L12 PtFe₃ (space group Pm3̄m), +2% uniaxial strain along [001] | TPSS | net magnetic moment μ: 2.09 μB/atom; vs experiment: unstrained Fe0.75Pt0.25 (alloy, Fm-3m): saturation moment per atom = 2.02 μB (experiment)
SrLi₄S₂Br₂ (space group P4/mmm) | PBE+D3(BJ) | atomic volume: 22.7 Å^3/atom
AuCl (space group P6₃/mmc) | GGA-PBE (remark: without LO-TO splitting) | highest-frequency Γ mode without LO–TO splitting: 82 cm⁻¹
InGa3TeSe3 (space group P3m1), -0.8% biaxial strain in the (0001) plane | PBEsol+D3(BJ) | orientationally averaged effective hole mass (harmonic average): 0.159 m₀
GaCuF₄ (space group R3̄m) | SevenNet-0 (machine-learned potential) | formation energy: -1.84 eV atom⁻¹
Sn₂GeS₃ (space group P3̄m1) | GGA-PBE | formation energy: -0.34 eV atom⁻¹
As₈Te₉ (space group R3̄m), -1% biaxial strain in the (0001) plane | PBE+D3(BJ) | unit cell dimension a: 3.986 Å | lattice constant c: 95.92 Å | density ρ: 6.596 g/cm^3 | ⟨d_NN⟩: 2.818 Å | min. As–1NN distance: 2.618 Å | maximum distance from As to its first-shell neighbors: 2.956 Å
SnHfO₄ (space group I4₁/a) | PW91 | atomic volume: 11.7 Å^3/atom
Pb2ZrSnO6 (space group I4/m) | SevenNet-0 (machine-learned potential) | atomic volume: 14.3 Å^3/atom
SnSi₄C₅ (space group P3m1), -2.4% biaxial strain in the (0001) plane | GGA-PBE | strain energy per atom: 21.92 meV per atom | average in-plane stress (tensile positive): -12.93 GPa
RuHfSr₂O₆ (space group C2/m), +4.5% biaxial strain in the (001) plane, other dimensions held | MS2 | average DOS within approximately ±0.2 eV of the Fermi level: 0.140 states/eV per atom | spin polarization near the Fermi level: -96.14 % | maximum local spin moment: 1.474 μ_B
KBr (space group Pm-3m), at 8 GPa | HSE06@PBE | theoretical energy gap: 6.28 eV; vs experiment: KBr (NaCl structure, Fm-3m) at ambient pressure: band gap = 7.5 eV (approximate value)
ZrHf₂SiO₈ (space group Cm) | HSE06@PBE | theoretical smallest valence-to-conduction band gap at the same k-point: 5.619 eV
CaCNi₃ (space group Pm3̄m) | DFT-LDA | average DOS within approximately ±0.2 eV of the Fermi level: 0.967 states/eV per atom | maximum local spin moment: 0.001 μ_B
Ti₃SrBa₂O₉ (space group Cmmm), -1.2% uniaxial strain along [010] | MACE-MPA-0+D3(BJ) (machine-learned potential) | atomic volume: 12.5 Å^3/atom
In₃P₂As (space group P3m1) | GGA-PBEsol (remark: without LO-TO splitting) | highest-frequency Γ mode without LO–TO splitting: 321 cm⁻¹
fluorite-type SrF₂, +2.4% biaxial strain in the (110) plane | HSE06@PBE | theoretical energy gap: 8.90 eV
bcc In | GGA-PBEsol | atomic volume: 25.8 Å^3/atom; vs experiment: In (I4/mmm): volume = 26.14 Å³/atom (diffraction)
NbScSr₂O₆ (space group I4/m), +1.5% uniaxial strain along [100] | r2SCAN meta-GGA (remark: doubtful) | orientationally averaged effective hole mass (harmonic average): 2.031 m₀
Cd₂As₂O₇ (space group C2/m), on the lattice of Mg2As2O7 | r2SCAN meta-GGA | effective mass of electrons: 0.34 m₀
GeAsSe, sheet, +2% uniaxial strain in its plane, at right angles to a shortest lattice vector, other dimensions held | HSE06@PBE | theoretical energy gap: 2.44 eV
CoRu₃ (space group Imm2) | WC | atomic volume: 12.7 Å^3/atom
VNi₂Sb (space group Fm3̄m) | GGA-PBE | net magnetic moment μ: 0.41 μB/atom
Mg₆SSe₅ (space group R3) | GGA-PBEsol (remark: without LO-TO splitting) | highest-frequency Γ mode without LO–TO splitting: 317 cm⁻¹
MoWCa₂O₈ (space group C2), -3.6% uniaxial strain along [010] | PBE0@PBE | theoretical energy gap: 5.80 eV
BiKO₂ (space group R3̄m), at 5 GPa | PBE+D3 (remark: doubtful) | orientationally averaged effective hole mass (harmonic average): 2.181 m₀
NbTa₂ZrN₄ (space group Cmmm), at 4.5 GPa | GGA-PBE | atomic volume: 10.9 Å^3/atom
Au | GGA-PBEsol | bulk modulus K: 175 GPa; vs experiment: bulk modulus = 173.5 GPa (fcc, 298 K)
Hg₂SSe (space group R3̄m) | GGA-PBE | avg. Fermi velocity v_F: 5.661 10⁵ m/s | Hill-averaged shear modulus G_H: 17.88 GPa | aggregate Young's modulus Y (VRH): 48.80 GPa | C11: 85.18 GPa | C12: 48.48 GPa | C13: 46.74 GPa
Ca₂PI (space group R3̄m), +1.2% uniaxial strain along [11-20] | GGA-PBE | atomic volume: 30.3 Å^3/atom; vs experiment: unstrained Ca2PI (R-3m): volume = 29.75 Å³/atom (diffraction)
CuSbF₄ (space group Cmmm), at 3 GPa | GGA-PBEsol (remark: doubtful) | average DOS within approximately ±0.2 eV of the Fermi level: 0.467 states/eV per atom
BaSi₂ (space group I4₁/amd) | GGA-PBE | density ρ: 4.161 g/cm^3 | ⟨d_NN⟩: 2.674 Å | unit cell dimension a: 4.668 Å | lattice constant c: 14.17 Å | mean Ba-site bond distance (CN = 12): 3.444 Å; vs experiment: BaSi2 (orthorhombic BaSi2 type, Pnma): density = 3.54 g/cm³